Calculated properties

| compound | space group | case | measured | functional | remark | result |
|---|---|---|---|---|---|---|
| Ga6 La1 | P4/nbm | germanium substitutional on gallium (Ge_Ga) (5-fold site), 1 in 24 | - | DFT-HSE06 | doubtful: it includes the strain energy of another functional's geometry | substitution energy 0.01 eV |
| V | Im-3m | (001) surface, 5.9 Å film | - | DFT (LDA) | - | density of states within about 0.2 eV of the Fermi level 1.799 states/eV per atom; spin polarisation near the Fermi level 33.22 %; largest spin moment on one atom 0.519 μB |
| CrPtNi3 | C2/m | (100) surface, 12.7 Å film | - | DFT-HSE06 | - | computed band gap 0.00 eV |
| In3 Te4 | P-43m | bismuth substitutional on indium (Bi_In), 1 in 12 | - | r²SCAN+D3(BJ) | doubtful: it includes the strain energy of another functional's geometry | substitution energy 0.77 eV |
| MnPtAl | P63/mmc | (11-20) surface, 8.6 Å film | - | DFT-PBEsol | - | net magnetic moment 1.19 μB/atom |
| Au1 Sb1 Se3 Sr1 | P21/m | (010) facet, 6.0 Å film | - | DFT-PBEsol | - | electron affinity 3.86 eV |
| V2Au3 | P4/nmm | Pd substituting for Au (site 2 of 3), 1 in 24 | - | DFT-PBEsol | not the ground state | substitution energy -0.47 eV |
| Ti | P6/mmm | Si substituting for Ti (11-fold site), 1 in 36 | - | vdW-DF3-opt2 | doubtful: it includes the strain energy of another functional's geometry | substitution energy -1.12 eV |
| Ga | Cmcm | - | - | DFT-PBEsol | - | density of states within about 0.4 eV of the Fermi level 0.353 states/eV per atom |
| ordered Zr0.5Ti0.5O2 | I41md | - | Zr0.5Ti0.5O2 (alloy, Pbcn): band gap 3.65 eV (diffuse reflectance at room temperature) | DFT-r2SCAN | - | computed widest gap near the Fermi level 2.748 eV; computed gap between filled and empty levels 2.748 eV |
| MgCu2GeSe4 | I-42m | (100) surface, 8.6 Å film | - | r²SCAN+D3(BJ) | - | surface energy 1.04 J/m2 |
| KCuCl2 | - | (11-20) film, about 10 Å thick (on the ordered crystal's own axes) | - | HISS | - | ionization energy 7.09 eV |